First-principles data

r2SCAN predicts that orthorhombic Pd2 Ta1 (No. 71) (-2.25% strain applied along the [001] axis) has a cell parameter a of 2.869 Å, a unit-cell parameter b of 3.902 Å, a lattice parameter c of 8.253 Å, a crystal density of 14.16 g cm⁻³, a nearest-neighbor distance averaged over all atoms of 2.748 Å and a shortest Ta nearest-neighbour distance of 2.754 Å. As measured, Pd2 Ta1 (Immm) has a = 2.896, b = 3.79, c = 8.397 Å (diffraction, on the paper's own axes).
LDA predicts that tetragonal C1 Cr1 Fe2 Sn1 (No. 123) has a theoretical E_g of 0.00 eV.
r2SCAN+D3(BJ) gives Ca3MgN (Pm-3m) (on the lattice of Sr3MgN) a N(E) within ~0.2 eV of E_F of 0.639 states/eV per atom.
LDA gives orthorhombic Mo5 Zr1 (No. 65) a N(E) within ~0.2 eV of E_F of 0.504 states/eV per atom.
r2SCAN predicts that SrCo2CuO4 (P4/mmm) has a N(E) within ~0.4 eV of E_F of 0.281 states/eV per atom, a spin polarisation in the vicinity of the Fermi level of -66.24 % and a maximum local spin moment of 2.407 μ_B.
LAK predicts that monoclinic BFO (No. 6) (remark: not the ground state; doubtful: it includes the strain energy of another functional's geometry) has an enthalpy of formation of -1.58 eV atom⁻¹.
WC predicts that trigonal Ge1 Si4 Sn1 (No. 156) (8 GPa) has a theoretical E_g of 0.00 eV.
LDA gives trigonal Al1 C1 N1 Si1 (No. 156) ((11-20) in-plane biaxial strain of +1.5%) a strain energy E_s of 6.794 meV/atom and a mean in-plane normal stress in the tension-positive convention of 7.184 GPa.
r2SCAN predicts that orthorhombic Al6 As5 Sb1 (No. 21) (2 GPa) has a lowest zone-center optical phonon frequency (negative if imaginary) of 83.32 cm⁻¹, a directionally averaged lattice thermal conductivity κ_L at room temperature of 53.02 W/(m·K) and a mean phonon thermal conductivity κ_ph at room temperature, excluding phonon-isotope scattering of 53.60 W/(m·K).
r2SCAN+rVV10 gives hexagonal Ag1 In1 (No. 194) an enthalpy of formation of 0.02 eV atom⁻¹.
SevenNet-0 (machine-learned potential) gives orthorhombic As1 Ca2 Cd1 Sb1 (No. 36) a bulk elastic modulus of 35 GPa.
HSE06 gives Cu2Sb-type MnAlGe (P4/nmm) (remark: doubtful) a V/N of 16.6 Å³/atom. In the lab, MnAlGe (P4/nmm) shows a volume of 15.15 Å³/atom (diffraction).
HSE06 gives YPdGa2Al4 (P4/mmm) (remark: doubtful: it includes the strain energy of another functional's geometry) an enthalpy of formation of -0.63 eV atom⁻¹.
MACE-MPA-0 (machine-learned potential) predicts that monoclinic Li2 O4 Rb2 Si1 (No. 12) (remark: without LO-TO splitting) has a highest Γ-point phonon frequency of 749 cm⁻¹.
LDA gives rhombohedral Cu1 Ni1 Y1 Zn1 (No. 160) an enthalpy of formation of -0.33 eV atom⁻¹.
PBEsol predicts that CaZr2TeO8 (Cmmm) has an enthalpy of formation of -2.63 eV atom⁻¹.
PBEsol predicts that HfAlC2 (P4/mmm) has a Debye temperature from elastic constants of 541.4 K.
PBEsol predicts that WN2 (P-6m2) (+2.4% biaxial strain in the (10-10) plane, other dimensions held) (remark: without LO-TO splitting) has a highest Γ-point phonon frequency of 947 cm⁻¹.
r2SCAN+D3(BJ) predicts that rhombohedral Bi2 S2 Se1 (No. 166) has a lowest zone-center optical phonon frequency (negative if imaginary) of 42.42 cm⁻¹, a directionally averaged lattice thermal conductivity κ_L at room temperature of 2.353 W/(m·K), an in-plane (⊥ c) lattice thermal conductivity at room temperature of 3.134 W/(m·K), a c-axis phonon thermal conductivity κ_ph at room temperature of 0.789 W/(m·K) and a mean phonon thermal conductivity κ_ph at room temperature, excluding phonon-isotope scattering of 2.359 W/(m·K). When Bi2 S2 Se1 (Pnma) is measured, the thermal conductivity is 0.72 W/(m K) (polycrystal, 98% dense, 295 K, less the electrons' part, laser flash) and the thermal conductivity is 0.87 W/(m K) (polycrystal, 99% dense, 295 K, less the electrons' part, laser flash).
r2SCAN predicts that iridarsenite (iridium diarsenide) has a crystal density of 10.73 g cm⁻³, a nearest-neighbor distance averaged over all atoms of 2.442 Å, a cell parameter a of 6.089 Å, a unit-cell parameter b of 6.097 Å, a lattice parameter c of 6.189 Å and a conventional unit cell angle β of 112.9 deg. In experiments on IrAs2 (P21/c), the density is 10.92 g/cm³ (arsenopyrite, 298 K) and a = 6.055, b = 6.072, c = 6.159 Å (powder, on the paper's own axes).
HSE06 predicts that scheelite scandium orthovanadate (+2% equibiaxial strain in (110), other strain components zero) has a theoretical min. direct gap of 3.912 eV. In the lab, unstrained ScVO4 (I41/amd) shows an optical gap of 3.49 eV (77 K, lowest band of the luminescence excitation spectrum).
PBEsol gives Y3Si2 (P4/mbm) a bulk elastic modulus of 81 GPa.
PBEsol gives tetragonal Pd1 V2 (No. 129) a V/N of 13.5 Å³/atom.
PBEsol gives tetragonal Mo1 N1 V1 (No. 129) an electrical resistivity at 300 K of 63.5 μΩ·cm.